Simulation summary

Q: What does OFR2 give for D1a WNi₄?
A: The volume is 11.3 Å3/atom.
Measurements on it find a volume of 11.67 Å³/atom (diffraction).